{"compound": "TiSnTaS6", "space_group": "P3m1", "method": "r2SCAN+D3(BJ)", "frequency of the lowest Γ-point optical mode (negative values denote imaginary frequencies) [cm⁻¹]": 23.04}
{"compound": "CdGaSbTe", "space_group": "R3m", "system": "+2.25% biaxial strain in the (0001) plane", "method": "B3PW91", "strain energy [meV atom⁻¹]": 7.963, "direction-averaged in-plane stress σip (positive for tension) [GPa]": 2.085}
{"compound": "Co8B3C", "space_group": "P422", "method": "DFT (LDA)", "volume [Å3/atom]": 8.1}
{"compound": "PbGeO4", "space_group": "I41md", "method": "DFT-PBEsol", "remark": "doubtful: the cell is unstable against strain in DFT", "c11 [GPa]": 301.6, "c12 [GPa]": -13.77, "c13 [GPa]": 134.8, "c33 [GPa]": 398.3, "c44 [GPa]": 39.84}
{"compound": "ScBaSiF", "space_group": "P4/nmm", "system": "+1.5% (100) biaxial strain, out-of-plane dimension fixed", "method": "MACE-MPA-0 (machine-learned potential)", "frequency of the lowest Γ-point optical mode (negative values denote imaginary frequencies) [cm⁻¹]": 55.38}
{"compound": "Rb6Te2SeS", "space_group": "P3", "method": "DFT-HSE06", "computed smallest direct gap [eV]": 2.760}
{"compound": "SnCdCuAgSe2S2", "space_group": "P1", "method": "sX-LDA", "remark": "doubtful: it includes the strain energy of another functional's geometry", "AgCuCdSnSe4–AgCuCdSnS4 mixing energy (I-4 endmembers as reference) [meV atom⁻¹]": 1.717}
{"compound": "Cu2SrO3", "space_group": "Pmmn", "system": "-1.5% [001] uniaxial strain", "method": "optB86b-vdW", "computed VBM–CBM gap [eV]": 0.00}
{"compound": "Sr5Se4Te", "space_group": "Immm", "system": "+3.6% [001] uniaxial strain", "method": "DFT-PBEsol", "strain energy [meV atom⁻¹]": 7.179, "stress along the uniaxial loading direction (positive for tension) [GPa]": 2.062}
{"compound": "Zr4PbGe", "space_group": "Imma", "method": "DFT-PBEsol", "E_form [eV/atom]": -0.47}
{"compound": "YTeH", "space_group": "P-6m2", "method": "SevenNet-0+D3(BJ) (machine-learned potential)", "c44 [GPa]": 47.35, "Poisson's ratio (Voigt–Reuss–Hill average)": 0.229, "longitudinal sound speed in the polycrystalline material [km s⁻¹]": 4.517, "transverse sound velocity vt of the polycrystalline aggregate [km s⁻¹]": 2.679, "Debye temperature from elastic constants [K]": 333.2}
{"compound": "SnSr4Te5", "space_group": "R-3m", "method": "SOGGA", "hole effective mass (harmonic mean over directions) [m0]": 0.668}
{"compound": "Ga4B2N4AsP", "space_group": "Cm", "method": "DFT-PBEsol", "remark": "without LO-TO splitting", "top zone-centre optical mode [cm⁻¹]": 838}
{"compound": "V3Ba2O9", "space_group": "P21", "method": "r2SCAN+D3(BJ)-ATM", "largest atomic spin magnetic moment [μB]": 0.768}
{"compound": "Sn3Ge5", "space_group": "Pmm2", "method": "DFT (LDA)", "volume [Å3/atom]": 25.8}
{"compound": "Sn3AuSr", "space_group": "I4mm", "method": "rSCAN", "DOS within ~0.2 eV of EF [states/eV per atom]": 0.265}
{"compound": "NbInO4", "space_group": "I41md", "method": "DFT-HSE06", "computed smallest direct gap [eV]": 3.746}
{"compound": "TiRu4Pt", "space_group": "F-43m", "method": "DFT-r2SCAN", "volumetric mass density [g/cm³]": 12.02, "average nearest-neighbour interatomic distance [Å]": 2.639, "unit-cell edge length a [Å]": 7.099, "average distance from the Ru site to its 6 nearest neighbors [Å]": 2.510}
{"compound": "NiK2Sr2O2Se2", "space_group": "I4/mmm", "method": "DFT-PBEsol", "DOS within ~0.2 eV of EF [states/eV per atom]": 0.516, "degree of spin polarisation around EF [%]": -79.00, "largest atomic spin magnetic moment [μB]": 0.972}
{"compound": "V3Ta4", "space_group": "P6/mmm", "method": "SevenNet-l3i5 (machine-learned potential)", "GH [GPa]": 36.44, "E_Hill [GPa]": 102.4, "c11 [GPa]": 254.0, "c12 [GPa]": 192.7, "c13 [GPa]": 148.8, "c33 [GPa]": 188.0}
{"compound": "InAl3PAsSb2", "space_group": "Amm2", "method": "PBEsol+D3(BJ)-ATM", "frequency of the lowest Γ-point optical mode (negative values denote imaginary frequencies) [cm⁻¹]": 45.62}
{"compound": "InPtRhTi", "space_group": "I-4m2", "method": "DFT (LDA)", "volume [Å3/atom]": 15.3}
{"compound": "Sn2Rh", "space_group": "Fm-3m", "method": "DFT (LDA)", "volume [Å3/atom]": 20.6, "experiment": "Sn2Rh (I4/mcm): volume = 19.37 Å³/atom (diffraction)"}
{"compound": "CsRbPbZn2S4", "space_group": "Cm", "method": "rSCAN", "remark": "doubtful: it includes the strain energy of another functional's geometry", "Cs2PbZn2S4–Rb2PbZn2S4 mixing energy (C2/m endmembers as reference) [meV atom⁻¹]": 2.672}
{"compound": "HgLiFrTe2", "space_group": "I-4m2", "method": "DFT-PBEsol", "volume [Å3/atom]": 33.2}
{"compound": "YLu3Co4", "space_group": "Cm", "method": "SevenNet-l3i5 (machine-learned potential)", "remark": "doubtful: it relaxed to a cell whose proportions differ from the given one's by over 8%", "GH [GPa]": 16.44, "E_Hill [GPa]": 45.80, "maximum phonon frequency at Γ (simulation cell) [cm⁻¹]": 190.9, "YCo–LuCo mixing energy (Cmcm endmembers as reference) [meV atom⁻¹]": 3.598, "Poisson's ratio (Voigt–Reuss–Hill average)": 0.393, "longitudinal sound speed in the polycrystalline material [km s⁻¹]": 3.152}
{"compound": "Au2Tl2Se3S", "space_group": "Amm2", "method": "DFT-HSE06", "remark": "doubtful", "computed smallest direct gap [eV]": 1.159}
{"compound": "HgCuAgGeSe4", "space_group": "I-4", "method": "DFT-r2SCAN", "frequency of the lowest Γ-point optical mode (negative values denote imaginary frequencies) [cm⁻¹]": 24.35}
{"compound": "cubic TiC", "method": "DFT (LDA)", "remark": "without LO-TO splitting", "top zone-centre optical mode [cm⁻¹]": 554}
{"compound": "YLaO3", "space_group": "P3m1", "system": "ε_biax = -1.5% in the (0001) plane", "method": "LDA (VWN)", "computed smallest direct gap [eV]": 4.347}
{"compound": "LiYLa4S8", "space_group": "I-4", "method": "DFT-PBEsol", "E_form [eV/atom]": -2.15}
{"compound": "Al3Cd5", "space_group": "P4/mmm", "method": "DFT-PBEsol", "DOS within ~0.2 eV of EF [states/eV per atom]": 0.338}